According to r²SCAN+D3(BJ), the point defect As_S (next to 3 Zr) in ZrPtS2Se2 in P3m1 (1-in-8 replacement) has an a-axis length of 3.679 angstrom, a c-axis length of 10.96 angstrom, a mean distance between the dopant and its 3 nearest neighbours of 2.668 angstrom and a ΔV_atom/V_atom of -2.466 %. According to GGA-PBE, a thin film exposing the (100) face of CoAl (~8 Å thick, indexed on the ordered crystal's axes) has an a-axis length of 3.606 angstrom, a lattice parameter b of 5.063 angstrom, a mean NN distance of 2.435 angstrom and a thickness between the outermost atoms of 6.901 angstrom. According to GGA-PBEsol, ordered Rb0.5K0.5AlF4 in Cmmm has an a-axis length of 7.213 angstrom, a lattice parameter b of 7.214 angstrom and a c-axis length of 6.247 angstrom. According to LDA, Sn substituting for In in InGa2Sb3 in I-4m2 (1 in 5) has an a-axis length of 4.387 angstrom, a c-axis length of 18.72 angstrom, a mean distance between the dopant and its 4 nearest neighbours of 2.810 angstrom and a ΔV_atom/V_atom of 1.045 %. At the GGA-PBEsol level, Fe2As in P4/nmm shows an a-axis length of 3.571 angstrom and a c-axis length of 5.778 angstrom. Measurements on Fe2As (P4/nmm) find a = 3.628, c = 5.978 Å (295 K, powder X-ray diffraction). According to GGA-PBEsol, Mn2FeGe in Ama2 has an a-axis length of 4.102 angstrom, a lattice parameter b of 8.794 angstrom, a c-axis length of 5.065 angstrom, a mass density of 8.666 g/cm^3, a mean NN distance of 2.466 angstrom and a shortest interatomic distance of 2.442 angstrom. At the GGA-PBEsol level, the point defect C_N (next to 1 Si) in ZnSiN2 in P3m1 (ε_biaxial = +3.6%, strain plane (0001) in the ordered-cell basis, doping level 1/18) shows an a-axis length of 3.153 angstrom, a c-axis length of 5.150 angstrom, a d_avg (doped site to nearest atom) of 1.751 angstrom and a ΔV_atom/V_atom of 0.451 %. At the GGA-PBEsol level, the point defect Au_Mg (site 1 of 2) in ordered MgSn0.5Si0.5O3 in R3 (1-in-8 replacement) shows an a-axis length of 5.072 angstrom, a c-axis length of 13.78 angstrom, a mean distance between the dopant and its 6 nearest neighbours of 2.277 angstrom and a ΔV_atom/V_atom of 2.157 %. According to GGA-PBE, ordered W0.5Mo0.5Si2 in P2 has an a-axis length of 4.612 angstrom, a lattice parameter b of 6.628 angstrom and a c-axis length of 7.994 angstrom. At the GGA-PBE level, Ta2NbMo4 in Fmm2 shows an a-axis length of 3.211 angstrom, a lattice parameter b of 4.617 angstrom and a c-axis length of 31.62 angstrom. At the GGA-PBE level, FeGa3 in P42/mnm shows an a-axis length of 6.281 angstrom, a c-axis length of 6.581 angstrom, a mass density of 6.780 g/cm^3, a mean NN distance of 2.386 angstrom and a shortest interatomic distance of 2.371 angstrom. In the lab, FeGa3 (P42/mnm) shows a = 6.26, c = 6.58 Å (diffraction). At the GGA-PBEsol level, a two-dimensional (2D) nanosheet of GeBi2Te4 shows an a-axis length of 4.255 angstrom and a thickness between the outermost atoms of 11.11 angstrom. At the GGA-PBEsol level, Au5Sb in R32 shows an a-axis length of 5.183 angstrom and a c-axis length of 14.02 angstrom. According to r²SCAN, AuGa2 in Fm-3m has an a-axis length of 6.101 angstrom. When it is measured, a = 6.075 Å (fluorite type). At the GGA-PBEsol level, V substituting for Ta in TaMoCo4 in F-43m (1 in 4) shows an a-axis length of 6.556 angstrom, a mean distance between the dopant and its 16 nearest neighbours of 2.710 angstrom and a ΔV_atom/V_atom of -1.142 %. At the r²SCAN level, the point defect In_Mg in MgNi2Ga in Fm-3m (1-in-8 replacement) shows an a-axis length of 5.872 angstrom, a mean distance between the dopant and its 8 nearest neighbours of 2.561 angstrom and a ΔV_atom/V_atom of 1.230 %.